When Co3Al2Si3O12 garnet is calculated with HSE06, on the structure from r2SCAN+U, the clamped-ion dielectric permittivity ε(∞) is 3.39.

In experiments on Nb5Cu4Si4 (I4/m), the volume is 14.38 Å³/atom (diffraction). We ran DFT-r2SCAN on Nb5Cu4Si4 [I4/m] and found that its atomic volume is 14.3 Å³ per atom.

We ran r2SCAN+rVV10 on Ba2 Bi1 In1 O6 [Fm-3m, no. 225] and found that its rigidity modulus is 83 GPa and its modulus of elasticity is 207 GPa.

We ran anisotropic Eliashberg theory in r2SCAN on C1 O1 Ti4 [I4_1md, no. 109] and found that its superconducting transition temperature from anisotropic Eliashberg theory in r2SCAN, including any correction for spin-orbit coupling is 0.0 K.